When unstrained Ca2H3Br (P-3m1) is measured, a = 3.914, c = 6.97 Å (cell quoted from ICSD entry 420928). At the HSE06 level, Ca2H3Br (P-3m1) (+1.6% uniaxial strain along [0001]) shows a lattice parameter along the a axis of 3.898 Å, a lattice constant c of 6.990 Å, a crystal density of 2.944 g/cc, a ⟨dNN⟩ of 2.448 Å, a shortest H nearest-neighbour distance of 2.265 Å and a first-shell H bond distance (max.) of 2.592 Å.
According to SOGGA11, Pd9Ni2Se (P4/mmm) (remark: doubtful: it includes the strain energy of another functional's geometry) has an E_f of 0.0 eV/atom.
At the r2SCAN level, PbCd4S3Se2 (C2/m) shows a harmonic mean of the directional hole effective masses of 0.405 m₀.
According to PBEsol, La2Pt8NiPd (P6/mmm, hexagonal) (biaxially strained by -2% in the (10-10) plane) has a theoretical band gap Eg of 0.0 eV.